First-principles data

SnInCu2 (space group Pmmn), initial structure: P21/m; MS1; density of states within about 0.2 eV of the Fermi level: 0.332 states/eV per atom; energy relative to the Pmmn structure: 0.00 meV/atom
carbon ditelluride (space group Pbcn), P = 1 GPa; HSE06+D3 (remark: without LO-TO splitting); highest zone-center phonon frequency: 1142 cm-1
zinc orthotitanate (space group P4322), -1.5% equibiaxial strain in (001); PET-OMat-S (machine-learned potential); volume: 11.1 Å³/atom; vs expt.: unstrained Zn2TiO4 (P4322): volume = 10.81 Å³/atom (diffraction)
GaAlIn2Se6 (space group P1), +2.25% strain along [001], no Poisson relaxation; r2SCAN meta-GGA; energy relative to the unstrained cell: 2.687 meV/atom; uniaxial stress, positive in tension: 1.456 GPa
Al6AgNiPt2 (space group P3m1); vdW-DF2 (remark: doubtful: it includes the strain energy of another functional's geometry); formation energy: -0.59 eV/atom
Mg4Y3Sr (space group P4/mmm); vdW-DF-cx (remark: without LO-TO splitting); highest zone-center phonon frequency: 219 cm-1
AlGaSe2 (space group P-6m2); r2SCAN+rVV10; hole mass (harmonic mean over directions): 0.390 m_e; median energy of the optical transitions: 5.390 eV
YbRbO2 (space group R-3m); HSE06 hybrid DFT (remark: doubtful: two programs disagree under PBEsol; 4f levels left out); theoretical band gap: 5.17 eV
Ag2SmGe2 (space group I4/mmm); r2SCAN meta-GGA; volume: 20.6 Å³/atom
In8As7Sb (space group I-42m); r2SCAN meta-GGA; lattice constant a: 6.170 Å; lattice constant c: 24.63 Å; density: 5.542 g/cm³; mean distance to the nearest neighbour: 2.658 Å
Bi3Sb2Se (space group Immm); HSE12s+SOC; theoretical band gap: 0.00 eV
PoBiBr (space group P3m1); PBE0; theoretical band gap: 1.72 eV
Rh5Hf (space group Cmmm), -0.5% equibiaxial strain in (001); r2SCAN meta-GGA; lattice constant a: 3.849 Å; lattice constant b: 11.68 Å; lattice constant c: 3.888 Å; density: 13.17 g/cm³; mean distance to the nearest neighbour: 2.699 Å; shortest distance from Hf to its first shell of neighbours: 2.735 Å
ilmenite nickel titanate (space group R-3), P = 4 GPa; HSE06 hybrid DFT; hole mass (harmonic mean over directions): 1.342 m_e; largest spin moment on one atom: 1.713 μB; vs expt.: NiTiO3 (ilmenite, R-3) at ambient pressure: ordered moment = 2.25 μB (for Ni)
NiV3TiZr (space group R3m); PET-OMat-S (machine-learned potential) (remark: without LO-TO splitting); highest zone-center phonon frequency: 321 cm-1
SrCaY4O8 (space group Amm2), +1.2% biaxial strain in the (001) plane; HSE06 hybrid DFT; theoretical smallest direct gap: 4.778 eV
UPdGe (space group P-62m); SevenNet-0 (machine-learned potential); formation energy: -0.42 eV/atom
MnGeSb2O8 (space group Cmmm); r2SCAN meta-GGA (remark: not the ground state); bulk modulus: 200 GPa
Zn2SnSiO6 (space group R3); r2SCAN meta-GGA; elastic Debye temperature: 649.0 K
Ni5Co3Si4 (space group P3m1); r2SCAN meta-GGA; volume: 10.7 Å³/atom
In4IrSc5 (space group P4/mmm); vdW-DF-C09 (remark: doubtful: it includes the strain energy of another functional's geometry); formation energy: -0.61 eV/atom
lithium ruthenate (space group C2/m); r2SCAN meta-GGA; density of states within about 0.4 eV of the Fermi level: 0.418 states/eV per atom
TiCo4Ir3 (space group I4/mmm), at 9 GPa; mBEEF (remark: doubtful: it relaxed to a cell whose proportions differ from the given one's by over 8%); theoretical band gap: 0.00 eV
Mo6PbC3Ge4 (space group R3m); r2SCAN meta-GGA; density: 8.466 g/cm³; mean distance to the nearest neighbour: 2.304 Å; lattice constant a: 3.018 Å; lattice constant c: 82.75 Å; mean distance from the Mo site to its first shell of neighbours: 2.432 Å
ReTe2Cl12 (space group P-1), +2.4% uniaxial strain along [001]; r2SCAN+rVV10; longest distance from Re to its first shell of neighbours: 2.363 Å; mean transverse strain: -0.505 %
HfLiRbF6 (space group P312); DFT (PBEsol); theoretical band gap: 7.44 eV
Mo2V2C3 (space group R3m), at 16 GPa; r2SCAN meta-GGA; lattice constant a: 2.919 Å; lattice constant c: 28.45 Å; density: 7.827 g/cm³; mean distance to the nearest neighbour: 2.049 Å; shortest distance from V to its first shell of neighbours: 1.984 Å; longest distance from V to its first shell of neighbours: 2.071 Å
D022 TaAl3 (space group I4/mmm); r2SCAN meta-GGA; lowest optical phonon at the zone centre (negative if imaginary): 164.3 cm⁻¹
ScHfTaO6 (space group P-31c); TPSS; mean electron effective mass: 1.19 m_e
Al5Cu2AgNi2 (space group C2/m); EAM (force field) (remark: doubtful: it relaxed to a cell whose proportions differ from the given one's by over 8%); volume: 15.9 Å³/atom
MnInLi2Se4 (space group P2/m); DFT (PBEsol); density of states within about 0.2 eV of the Fermi level: 0.243 states/eV per atom; spin polarisation near the Fermi level: 76.39 %; largest spin moment on one atom: 3.622 μB
Mg4NaBa3 (space group P4/mmm); r2SCAN meta-GGA; density of states within about 0.2 eV of the Fermi level: 0.850 states/eV per atom